Simulation summary

GGA-PBEsol run on hcp Nb (space group P63/mmc) finished: volume = 18.0 Å³/atom [observed: Nb (Im-3m): volume 18.56 Å³/atom (diffraction)]